ordered NaAlAs₀.₇₅P₀.₂₅ (space group #1) by sX-LDA → calculated direct gap Eg,dir 0.923 eV
CdHgTiSe₄ (space group #82) by PBEsol → calculated direct gap Eg,dir 1.228 eV
C₆H₁₄N₄O₄Te₂ (space group #2) by SOGGA11 → calculated direct gap Eg,dir 1.776 eV
Na₂ZnBr₄ (space group #65) by HSE06 → calculated direct gap Eg,dir 4.523 eV
C8H4N2Se2 (space group P21/c), at 0.5 GPa by mBEEF → calculated direct gap Eg,dir 3.115 eV
ScB₃N₄ (space group #215) by RS-DDH → calculated direct gap Eg,dir 4.839 eV
ordered SrTe₀.₇₅S₀.₂₅ (space group #221), uniaxial strain ε = +2% along [001] by PBE0 → calculated direct gap Eg,dir 3.490 eV
KTlCdZrS₄ (space group #23) by LDA → calculated direct gap Eg,dir 2.361 eV
PbSnO₃ (space group #127) by WC → calculated direct gap Eg,dir 2.255 eV; vs observed: PbSnO3 (Fd-3m): band gap 2.8 eV (powder, UV-vis diffuse reflectance)
Mg₂Ta₂O₇ (space group #12) by SOGGA → calculated direct gap Eg,dir 3.957 eV
BeAg₂TiTe₄ (space group #40) by HSE06 → calculated direct gap Eg,dir 1.174 eV
ordered In₀.₈Al₀.₂P₀.₄As₀.₆ (space group #160) by HSE06+D3(BJ) → calculated direct gap Eg,dir 0.909 eV
GeSc₄Se₇ (space group #164) by HSE06 → calculated direct gap Eg,dir 1.957 eV
rhombohedral perovskite KNbO₃ by HSE06 → calculated direct gap Eg,dir 4.878 eV
AgPbOBr (space group #129), under 2 GPa pressure by DD-RSH-CAM → calculated direct gap Eg,dir 2.066 eV
ordered K₀.₂₅Li₀.₇₅TaO₃ (space group #204) by LDA → calculated direct gap Eg,dir 3.086 eV